formula  space group  system  experimental value  functional  remark  result
YCu  R-3m, No. 166  -  YCu (Pm-3m): Poisson's ratio 0.3 (from measured elastic constants); YCu (Pnma): Debye temperature 260 K (calorimetric, calorimetry 2-80 K)  PET-OMAD-S (machine-learned potential)  -  C44 31.94 GPa; νH 0.299; polycrystalline longitudinal elastic wave velocity vl 4.316 km s⁻¹; polycrystalline shear wave velocity 2.312 km s⁻¹; Debye temperature derived from elastic moduli 282.9 K
fcc Cu  -  -  C44 75.8 GPa (fcc, single crystal, listed beside 0 K calculations), Poisson's ratio 0.35 (fcc, 293 K), longitudinal speed of sound 5.01 km/s (approximate), transverse speed of sound 2245 m/s, or 2.245 km/s (polycrystal, unstressed, polarized perpendicular to later stress axis, EMAR), Debye temperature 343 K (compiled low-temperature limit)  DFT (PBEsol)  -  C44 92.62 GPa; νH 0.341; polycrystalline longitudinal elastic wave velocity vl 5.130 km s⁻¹; polycrystalline shear wave velocity 2.521 km s⁻¹; Debye temperature derived from elastic moduli 375.2 K
L10 PtZn  -  5 GPa  -  PET-OMAD-S (machine-learned potential)  -  C44 92.03 GPa; νH 0.342; polycrystalline longitudinal elastic wave velocity vl 4.430 km s⁻¹; polycrystalline shear wave velocity 2.169 km s⁻¹; Debye temperature derived from elastic moduli 303.9 K
hexagonal-diamond Ge  -  -  Ge (Fd-3m): Poisson's ratio 0.278 (close to -s12/s11, cube-axis value), microindentation hardness 800 kgf/mm² (single crystal), longitudinal speed of sound 5.4 km/s (low frequency), transverse speed of sound 3.1 km/s (293 K), Debye temperature 374 K (compiled low-temperature limit)  DFT (PBEsol)  -  C44 38.25 GPa; νH 0.217; Vickers hardness predicted by an empirical model 6.963 GPa; polycrystalline longitudinal elastic wave velocity vl 4.909 km s⁻¹; polycrystalline shear wave velocity 2.952 km s⁻¹; Debye temperature derived from elastic moduli 342.8 K
ordered Ga0.5Sc0.5N  R-3m, No. 166  using the GaAlN2 cell parameters  -  PET-MAD-S 1.6 (machine-learned potential)  -  C44 228.2 GPa; νH 0.280; polycrystalline longitudinal elastic wave velocity vl 10.49 km s⁻¹; polycrystalline shear wave velocity 5.803 km s⁻¹; Debye temperature derived from elastic moduli 932.3 K
zinc-blende AlAs  F-43m  at 4 GPa  AlAs (F-43m) at ambient pressure: C44 59 GPa, longitudinal speed of sound 5.7 km/s (approximate, derived from GaAs/AlAs superlattice line frequencies with elastic model, along growth axis, Raman folded acoustic phonons); AlAs (sphalerite, F-43m) at ambient pressure: Debye temperature 417 K; AlAs (zincblende, F-43m) at ambient pressure: Poisson's ratio 0.3  DFT (PBEsol)  -  C44 52.73 GPa; νH 0.306; polycrystalline longitudinal elastic wave velocity vl 6.042 km s⁻¹; polycrystalline shear wave velocity 3.195 km s⁻¹; Debye temperature derived from elastic moduli 380.7 K
cubic CdF2  -  2.5 GPa  CdF2 (Fm-3m) at ambient pressure: Debye temperature 328 K; CdF2 (fluorite, Fm-3m) at ambient pressure: C44 21.75 GPa (single crystal, 300 K, ultrasonic), Poisson's ratio 0.36 (295 K, Hill average of single-crystal constants, ultrasonic pulse), longitudinal speed of sound 4.838 km/s (295 K, Hill average of single-crystal constants, ultrasonic pulse), transverse speed of sound 2.26 km/s (295 K, Hill average of single-crystal constants, ultrasonic pulse)  DFT (PBEsol)  -  C44 24.09 GPa; νH 0.373; polycrystalline longitudinal elastic wave velocity vl 5.068 km s⁻¹; polycrystalline shear wave velocity 2.281 km s⁻¹; Debye temperature derived from elastic moduli 327.3 K
B2 MgAg  -  -  C44 47.55 GPa (beta', single crystal, 300 K)  DFT (PBEsol)  -  C44 55.89 GPa; νH 0.309; polycrystalline longitudinal elastic wave velocity vl 4.314 km s⁻¹; polycrystalline shear wave velocity 2.269 km s⁻¹; Debye temperature derived from elastic moduli 289.9 K
MgZnO2  R3m  -  -  PET-OMAD-S (machine-learned potential)  -  C44 36.56 GPa; νH 0.350; polycrystalline longitudinal elastic wave velocity vl 6.625 km s⁻¹; polycrystalline shear wave velocity 3.185 km s⁻¹; Debye temperature derived from elastic moduli 467.3 K
4H-Ag  P63/mmc  -  Ag (Fm-3m): longitudinal speed of sound 3.7 km/s, transverse speed of sound 1590 m/s, or 1.59 km/s (from measured elastic properties); Ag (fcc, Fm-3m): Poisson's ratio 0.38; Ag (phase not stated): Debye temperature 215 K (35 to 873 K, calorimetric, heat capacity Debye fit)  EAM (force field)  -  C44 23.44 GPa; νH 0.369; polycrystalline longitudinal elastic wave velocity vl 3.711 km s⁻¹; polycrystalline shear wave velocity 1.689 km s⁻¹; Debye temperature derived from elastic moduli 219.8 K
hexagonal InN  -  -  Vickers hardness 11.2 GPa, Debye temperature 660 K (298 K); InN (P63mc): C44 55 GPa (film, grazing-incidence inelastic x-ray scattering)  DFT (PBEsol)  -  C44 48.15 GPa; νH 0.324; Vickers hardness predicted by an empirical model 8.178 GPa; polycrystalline longitudinal elastic wave velocity vl 5.476 km s⁻¹; polycrystalline shear wave velocity 2.792 km s⁻¹; Debye temperature derived from elastic moduli 374.4 K
AgAl6  R-3, No. 148  -  -  EAM (force field)  -  C44 24.44 GPa; νH 0.366; polycrystalline longitudinal elastic wave velocity vl 5.681 km s⁻¹; polycrystalline shear wave velocity 2.610 km s⁻¹; Debye temperature derived from elastic moduli 342.8 K
B2 RuTi  Pm-3m, No. 221  -  -  DFT (r2SCAN)  -  C44 93.74 GPa; intraband plasma frequency ωp (isotropic average) 4.712 eV; (ρλ)_avg over directions 16.57 10⁻¹⁶ Ω m²; νH 0.279; polycrystalline longitudinal elastic wave velocity vl 6.737 km s⁻¹; polycrystalline shear wave velocity 3.731 km s⁻¹
InI  P63/mmc  -  -  MACE-MPA-0 (machine-learned potential)  doubtful: it relaxed to a cell whose proportions differ from the given one's by over 8%  C44 11.12 GPa; νH 0.340
B2 ZrRu  Pm-3m, No. 221  -  -  DFT (PBEsol)  -  C44 68.84 GPa; νH 0.312; polycrystalline longitudinal elastic wave velocity vl 5.757 km s⁻¹; polycrystalline shear wave velocity 3.011 km s⁻¹; Debye temperature derived from elastic moduli 390.8 K
Nb3Ru2Al  P4/mmm, No. 123  -  -  PET-OMat-S (machine-learned potential)  -  C44 83.12 GPa; νH 0.331; polycrystalline longitudinal elastic wave velocity vl 5.550 km s⁻¹; polycrystalline shear wave velocity 2.788 km s⁻¹; Debye temperature derived from elastic moduli 365.4 K
TaSiC2  P3m1, No. 156  -  -  PET-OMAD-S (machine-learned potential)  -  C44 48.41 GPa; νH 0.321; polycrystalline longitudinal elastic wave velocity vl 6.243 km s⁻¹; polycrystalline shear wave velocity 3.209 km s⁻¹; Debye temperature derived from elastic moduli 464.5 K
TiRh3  Pm-3m  -  Debye temperature 526 K (calorimetric)  DFT (PBEsol)  -  C44 190.0 GPa; νH 0.271; polycrystalline longitudinal elastic wave velocity vl 6.445 km s⁻¹; polycrystalline shear wave velocity 3.612 km s⁻¹; Debye temperature derived from elastic moduli 500.1 K
ordered Ga0.5In0.5N  I-42d, No. 122  -  -  PET-OMAD-S (machine-learned potential)  -  C44 102.7 GPa; νH 0.296; Vickers hardness predicted by an empirical model 10.90 GPa; polycrystalline longitudinal elastic wave velocity vl 6.124 km s⁻¹; polycrystalline shear wave velocity 3.298 km s⁻¹; Debye temperature derived from elastic moduli 462.6 K
rock salt CaSe  -  4 GPa  -  DFT (PBEsol)  -  C44 27.67 GPa; νH 0.254; polycrystalline longitudinal elastic wave velocity vl 5.395 km s⁻¹; polycrystalline shear wave velocity 3.098 km s⁻¹; Debye temperature derived from elastic moduli 357.0 K
rock salt SrSe  Fm-3m, No. 225  -  -  DFT (PBE)  -  C44 21.26 GPa; νH 0.230; polycrystalline longitudinal elastic wave velocity vl 4.178 km s⁻¹; polycrystalline shear wave velocity 2.474 km s⁻¹; Debye temperature derived from elastic moduli 259.1 K
Ga2S3  R-3c, No. 167  -  -  PET-OMAD-S (machine-learned potential)  -  C44 18.14 GPa; νH 0.356; polycrystalline longitudinal elastic wave velocity vl 5.449 km s⁻¹; polycrystalline shear wave velocity 2.574 km s⁻¹; Debye temperature derived from elastic moduli 329.0 K
tetragonal PbTiO3  -  (001) biaxial strain, ε = -3%  unstrained PbTiO3 (perovskite, P4mm): Poisson's ratio 0.2 (ceramic, approximate); unstrained PbTiO3 (tetragonal, P4mm): C44 69 GPa  DFT (PBEsol)  -  C44 45.28 GPa; strain energy per atom 7.418 meV atom⁻¹; half-trace of the in-plane stress tensor (compression negative) -3.441 GPa; νH 0.276; polycrystalline longitudinal elastic wave velocity vl 4.265 km s⁻¹; polycrystalline shear wave velocity 2.374 km s⁻¹
CaPd2P2  I4/mmm, No. 139  -  Debye temperature 278 K (single crystal, calorimetric, relaxation calorimetry)  PET-OMAD-S (machine-learned potential)  -  C44 58.74 GPa; νH 0.311; polycrystalline longitudinal elastic wave velocity vl 5.419 km s⁻¹; polycrystalline shear wave velocity 2.838 km s⁻¹; Debye temperature derived from elastic moduli 372.9 K